First-principles data

KV4O10 (space group Cmcm, orthorhombic) / HSE06+D3 / site-resolved spin magnetic moment of V 0.38 μB
LiNO3 (space group R-3c, rhombohedral) / r2SCAN / lattice parameter a 4.679 Å / lattice parameter c 14.991 Å; vs observed: a = 4.692, c = 15.22 Å
MgCu2 (space group Fd-3m) / MACE-MPA-0 (a learned potential that was trained on PBE), at its own relaxed structure and not DFT's / ΔHf -0.14 eV per atom; vs observed: formation enthalpy = -33.9 kJ/mol (MgCu2 type (C15), 298 K)
alpha-Ge / optB86b-vdW / P-wave velocity 4.92 km/s / transverse speed of sound 3.01 km/s / T_Debye 344 K; vs observed: longitudinal speed of sound = 5.18 km/s (293 K), transverse speed of sound = 3.1 km/s (293 K), Debye temperature = 374 K (compiled low-temperature limit)
BGO (Bi4Ge3O12) / RPBE / rigidity modulus μ of the isotropic aggregate 34.5 GPa / isotropic modulus of elasticity E 76.8 GPa / Poisson's ratio (polycrystalline average) 0.115 / elastic modulus C11 78.8 GPa / elastic modulus C12 10.5 GPa / elastic modulus C13 10.5 GPa; vs observed: C11 = 115.8 GPa (single crystal, 298 K), C12 = 27 GPa (single crystal, 298 K)
TaCl4 (space group C2/m, monoclinic) / BEEF-vdW / lattice parameter a 12.520 Å / unit cell dimension b 6.881 Å / lattice parameter c 8.437 Å / β 130.92 deg; vs observed: a = 11.898, b = 6.775, c = 8.145 Å (diffraction cell quoted from ICSD 402406, on the paper's own axes)
AgAsSe2 (space group R-3m, rhombohedral) / RPBE / calculated E_gap 0.00 eV; vs observed: AgAsSe2 (rocksalt (B1), Fm-3m): band gap = 0.9 eV
GdIn3 (space group Pm-3m, cubic) / BEEF-vdW / ΔHf -0.41 eV per atom